DFT results

[DFT-PBEsol] alpha-quartz GeO2 [P3121], +1.6% uniaxial strain along [1-100]: lowest ω_opt(Γ) (< 0 if imaginary) = 111.1 cm⁻¹, average high-frequency dielectric constant = 3.193, zero-frequency electronic refractive index (directional average) = 1.787 [observed: unstrained GeO2 (P42/mnm): electronic permittivity 4.1 (in the basal plane); unstrained GeO2 (quartz, P3121): refractive index 1.735]
[DFT-r2SCAN] ordered BaMg0.5Cd0.5ZnSe3 [C2/m]: lowest ω_opt(Γ) (< 0 if imaginary) = 40.33 cm⁻¹, average high-frequency dielectric constant = 6.020, zero-frequency electronic refractive index (directional average) = 2.454
[HSE12s] ordered Hf1.5Ti0.5Pd [P4mm]: lowest ω_opt(Γ) (< 0 if imaginary) = 56.14 cm⁻¹
[DFT-PBEsol] CGeSi3Sn5 [Cm], under 0.5 GPa: lowest ω_opt(Γ) (< 0 if imaginary) = 49.02 cm⁻¹
[PET-OMat-S (machine-learned potential)] Ga4NP2Sb [P3m1]: lowest ω_opt(Γ) (< 0 if imaginary) = 42.14 cm⁻¹
[DFT-r2SCAN] AlIn2N4Y [Cmmm]: lowest ω_opt(Γ) (< 0 if imaginary) = 67.18 cm⁻¹
[DFT-PBEsol] hexagonal tungsten monocarbide [P-6m2], [0001]–[11-20] shear strain: +2.25%: lowest ω_opt(Γ) (< 0 if imaginary) = 572.3 cm⁻¹
[DFT-PBEsol] AgCdGeNaSe4 [I-4], +1% uniaxial deformation along [100]: lowest ω_opt(Γ) (< 0 if imaginary) = 19.73 cm⁻¹
[DFT-PBEsol] AgGaZn5 [P4/mmm]: lowest ω_opt(Γ) (< 0 if imaginary) = 67.44 cm⁻¹
[DFT-PBEsol] Sn2AsS [R-3m], -2.4% uniaxial strain along [11-20]: lowest ω_opt(Γ) (< 0 if imaginary) = 52.74 cm⁻¹
[DFT-PBEsol] ordered Si0.5Ge0.5 [Amm2], [100]–[001] shear strain: +4.5%: lowest ω_opt(Γ) (< 0 if imaginary) = 64.66 cm⁻¹
[DFT-PBEsol] NiPdSn [P4/nmm]: lowest ω_opt(Γ) (< 0 if imaginary) = 52.52 cm⁻¹